{"formula": "Na₆AsPS₈", "sg": "Pm, monoclinic", "xc": "PBEsol", "remark": "doubtful", "reciprocal of the direction-averaged inverse hole effective mass [m_0]": 4.088}
{"formula": "intermetallic Mg₄ScAg", "sg": "P4/mmm, tetragonal", "xc": "PBEsol", "atomic volume [A^3/atom]": 20.9}
{"formula": "Ga₇AlN₄P₄", "sg": "P3m1, trigonal", "xc": "PET-OMat-S (machine-learned potential)", "bulk modulus B_0 [GPa]": 101}
{"formula": "Ag₂CuAsS₄", "sg": "I4̄, tetragonal", "xc": "MACE-MPA-0 (machine-learned potential)", "remark": "without LO-TO splitting", "ω_max(Γ) [cm^-1]": 309}
{"formula": "tantalum palladium silicide (TaPdSi)", "sg": "Pnma, orthorhombic", "xc": "PBEsol", "bulk modulus B_0 [GPa]": 224}
{"formula": "magnesium tantalum niobium nitride (Mg₄TaNbN₆)", "sg": "Cm, monoclinic", "case": "+1.6% biaxial strain in the (100) plane", "xc": "PBEsol", "lowest optical-branch frequency at the BZ center (negative for an imaginary mode) [cm^-1]": 149.9, "mean high-frequency relative permittivity": 5.526, "n_avg (long-wavelength limit, mean over directions)": 2.351}
{"formula": "strontium zinc platinum germanide (SrZn₂PtGe)", "sg": "I4mm, tetragonal", "xc": "r²SCAN+SOC", "DOS near E_F (about ±0.2 eV) [states/eV per atom]": 0.361}
{"formula": "B2 RhIn", "case": "-3% biaxial strain in the (001) plane", "xc": "r²SCAN+rVV10", "remark": "doubtful", "energy difference ΔE with respect to the unstrained lattice [meV/atom]": -0.593}
{"formula": "rocksalt sodium fluoride", "xc": "AFQMC", "bulk modulus B_0 [GPa]": 60, "measured": "bulk modulus 46.4 GPa (villiaumite, static compression)"}
{"formula": "copper manganese arsenide (CuMnAs)", "sg": "P4/nmm, tetragonal", "xc": "HSE12", "remark": "not the ground state; doubtful: it relaxed to a cell whose proportions differ from the given one's by over 8%", "theoretical band gap [eV]": 0.00}
{"formula": "SrCa₂PbTeSe₃", "sg": "Pm, monoclinic", "xc": "r2SCAN", "remark": "doubtful", "conduction-band effective mass [m_0]": 0.32}
{"formula": "Ti₂Nb₂SeS", "sg": "Imma, orthorhombic", "case": "+3.38% shear strain between [010] and [001]", "xc": "HSE06+D3(BJ)", "DOS near E_F (about ±0.4 eV) [states/eV per atom]": 0.429, "energy difference ΔE with respect to the unstrained lattice [meV/atom]": 3.384, "shear stress τ [GPa]": 2.017}
{"formula": "indium(II) telluride", "sg": "Fm3̄m, cubic", "case": "+2.4% biaxial strain in the (111) plane", "xc": "TM", "atomic volume [A^3/atom]": 29.5, "measured": "unstrained InTe (Fm-3m): volume 29.22 Å³/atom (diffraction)"}
{"formula": "2H-tungsten(IV) selenide", "case": "at 3 GPa", "xc": "PBEsol on HSE06 bands + spin-orbit coupling", "μ_h (300 K, directional average) [cm2/V·s]": 630.6, "μ_h,ab (300 K) [cm2/V·s]": 759.4, "hole mobility along the c axis at 300 K [cm2/V·s]": 373.0, "measured": "WSe2 (P63/mmc): hole mobility 200 cm²/(V s) (single crystal, 1e+17 carriers per cm³, p-type, as-grown), hole mobility 178 cm²/(V s) (4.3e+16 carriers per cm³, in the basal plane, 295 K, Hall mobility, van der Pauw Hall effect), hole mobility 80 cm²/(V s) (1e+16 carriers per cm³, 295 K, Hall mobility, Hall coefficient and conductivity)"}
{"formula": "ScZr4TiSi4", "sg": "P4/m", "xc": "rev-vdW-DF2", "remark": "doubtful: it includes the strain energy of another functional's geometry", "formation enthalpy [eV/atom]": -0.85}
{"formula": "intermetallic MnFe₂Al₃", "sg": "Cmmm, orthorhombic", "xc": "PBEsol", "atomic volume [A^3/atom]": 12.4}